[HSE06+D3(BJ)] TaWSSe₃ (space group P3̄m1): formation energy from the elements = -0.8 eV per atom
[vdW-DF-cx] Ta4Nb3 (space group P6/mmm) (remark: doubtful: it includes the strain energy of another functional's geometry): formation energy from the elements = 0.2 eV per atom
[HSE06] LaSH (space group P6̄m2) (remark: doubtful: it includes the strain energy of another functional's geometry): formation energy from the elements = -1.7 eV per atom
[PBEsol] Ca₂InSbO₆ (space group R3): formation energy from the elements = -2.3 eV per atom
[PET-OMat-S (machine-learned potential)] Mg₄GeTeSe₄ (space group I4/m): formation energy from the elements = -0.9 eV per atom
[RPA@PBEsol] Na₂LiNiH₆ (space group Fm3̄m) (remark: doubtful: it includes the strain energy of another functional's geometry): formation energy from the elements = -0.1 eV per atom
[PET-OMat-S (machine-learned potential)] MnNbSe₃ (space group P2₁/m) (remark: doubtful: it includes the strain energy of another functional's geometry): formation energy from the elements = -0.7 eV per atom
[r2SCAN+rVV10] TiW₂O₈ (space group P3̄m1) (remark: doubtful: it includes the strain energy of another functional's geometry): formation energy from the elements = -2.5 eV per atom
[SevenNet-l3i5 (machine-learned potential)] NdScAs (space group I4/mmm): formation energy from the elements = -1.0 eV per atom
[MACE-MPA-0 (machine-learned potential)] Sc₂InP (space group R3̄m): formation energy from the elements = -1.0 eV per atom
[SOGGA] Tl₂CoSnTe₄ (space group I4̄2m) (remark: doubtful: it includes the strain energy of another functional's geometry): formation energy from the elements = 0.0 eV per atom
[PBEsol] Co₄AuGa₅ (space group P4/mmm): formation energy from the elements = -0.3 eV per atom
[r2SCAN] Ni3In4Sn (space group P4mm): formation energy from the elements = -0.1 eV per atom
[TM] HfSnS₄ (space group C2/m) (remark: doubtful: it includes the strain energy of another functional's geometry): formation energy from the elements = -1.1 eV per atom
[MACE-MPA-0 (machine-learned potential)] Hf₄Fe₃Rh (space group P4/mmm): formation energy from the elements = -0.5 eV per atom
[MS0] Fe₂P₂N₃Br₃ (space group P1) (remark: doubtful: it includes the strain energy of another functional's geometry): formation energy from the elements = 0.0 eV per atom
[r2SCAN] ordered NbSe₀.₇₅S₁.₂₅ (space group Cm), ordered Cm structure with 58% unlike-atom pairs (remark: doubtful: it includes the strain energy of another functional's geometry): formation energy from the elements = -1.1 eV per atom
[GAM] PdNi₂B (space group Cmcm): formation energy from the elements = -0.3 eV per atom
[LDA] Li2InBS4 (space group Aem2) (remark: doubtful: it includes the strain energy of another functional's geometry): formation energy from the elements = -0.9 eV per atom
[r2SCAN] ZrW2C3 (space group Immm): formation energy from the elements = -0.2 eV per atom
[PBEsol] Ba₂CuOsO₆ (space group I4/m): formation energy from the elements = -1.8 eV per atom
[SevenNet-l3i5 (machine-learned potential)] Ta₈Co (space group I4/mmm): formation energy from the elements = 0.0 eV per atom
[r2SCAN] post-perovskite magnesium metagermanate (space group Cmcm): formation energy from the elements = -2.3 eV per atom; vs lab value: MgGeO3 (phase not stated): formation enthalpy -1208.3 kJ/mol (298 K)
[SevenNet-0 (machine-learned potential)] Mg4PtCu3 (space group P4/mmm): formation energy from the elements = -0.3 eV per atom
[r2SCAN] Cd₃Be₅Te₈ (space group R3m): formation energy from the elements = -0.4 eV per atom
[PBEsol] dimagnesium silicate (space group P3̄m1): formation energy from the elements = -2.9 eV per atom; vs lab value: Mg2SiO4 (Pnma): formation enthalpy -2177 kJ/mol (298 K, Kubaschewski's thermochemical tables)
[SCAN] CuZrP₂ (space group P4/nmm) (remark: doubtful: it includes the strain energy of another functional's geometry): formation energy from the elements = -0.8 eV per atom
[vdW-DF3-opt2] K₂TeCl₄I₂ (space group I4/mmm): formation energy from the elements = -1.3 eV per atom
[SevenNet-l3i5 (machine-learned potential)] Na4BaAs2 (space group R-3m): formation energy from the elements = -0.6 eV per atom
[r2SCAN+rVV10] C8H9NS (space group P-1) (remark: doubtful: it includes the strain energy of another functional's geometry): formation energy from the elements = -0.1 eV per atom
[HSE06] TiTcPtAl (space group F-43m) (remark: doubtful: it includes the strain energy of another functional's geometry): formation energy from the elements = -1.1 eV per atom
[LDA] silicon monoselenide (space group P6₃mc): formation energy from the elements = 0.2 eV per atom